First-principles data

formula & symmetry & case & theory & remark & result & lab value \\
\hline
beta-Mo₂N & - & - & optB86b-vdW & - & mean atomic volume 12 Å3/atom & volume = 11.76 Å³/atom (diffraction) \\
wolframite-type MgWO4 & P2/c & - & vdW-DF3-opt2 & - & bulk modulus B0 143 GPa & bulk modulus = 160 GPa (wolframite, powder, high-pressure x-ray diffraction) \\
cubic perovskite TlMnCl₃ & - & - & PBE+U & - & bulk modulus B0 32 GPa & - \\
LaNi₁₂B₆ & Cmc2₁, no. 36 & - & r2SCAN & - & ΔEf -0.4 eV/atom & - \\
CaB₆ & Pm-3m, no. 221 & - & rev-vdW-DF2 & - & mean atomic volume 10 Å3/atom & volume = 10.21 Å³/atom (diffraction) \\
Zn2Mo3O8 & P63mc & on the r2SCAN+U structure & an optimally tuned hybrid with spin-orbit coupling & - & calculated smallest valence-to-conduction band separation at the same k-point 2.97 eV & smallest direct gap = 1.9 eV (single crystal, photoelectrochemical photocurrent spectrum) \\
NaCl-type AgF & - & - & B3LYP & without LO-TO splitting & highest-frequency Γ mode without LO–TO splitting 148 cm^-1 & zone-centre TO phonon = 5.1 THz (NaCl structure) \\
CsCl-type TlI & Pm-3m, no. 221 & - & optB88-vdW & - & TO phonon frequency at Γ 32.9 cm^-1 & zone-centre TO phonon = 52 cm⁻¹ (CsCl type) \\
alpha-Mg & - & - & B3LYP & - & length of lattice vector a 3.222 Å; c-axis lattice parameter 5.110 Å & a = 3.209, c = 5.21 Å (hcp, 298 K) \\
OsAl2 & I4/mmm & - & HSE06+D3 & - & ΔEf -0.8 eV/atom & - \\
orthoferrite TbFeO₃ & - & - & revPBE+D3 & - & length of lattice vector a 5.649 Å; b-axis lattice constant 7.618 Å; c-axis lattice parameter 5.282 Å & a = 5.602, b = 7.635, c = 5.326 Å (diffraction, on the paper's own axes) \\
delafossite AgInO₂ & R-3m, no. 166 & - & MS2 & - & ΔEf -1.0 eV/atom & - \\
zinc-blende BP & - & - & HSE06+D3 & - & highest zone-centre mode frequency (LO/TO splitting included) 871 cm^-1; longitudinal optical phonon frequency at the Γ point 871 cm^-1 & zone-centre LO phonon = 829 cm⁻¹ (zincblende) \\
L12-ordered Fe₃Pt & - & - & revPBE+D3 & - & mean atomic volume 13 Å3/atom & volume = 12.97 Å³/atom (diffraction) \\
rock-salt AgBr & Fm-3m & - & RPBE & - & static dielectric constant 31 & static permittivity = 12.2 (293 K) \\
orthorhombic SrPbO3 & Pnma & - & HSEsol & - & ΔEf -1.8 eV/atom & formation enthalpy = -949.4 kJ/mol (powder, 298.15 K, isoperibol solution calorimetry in 6M HCl) \\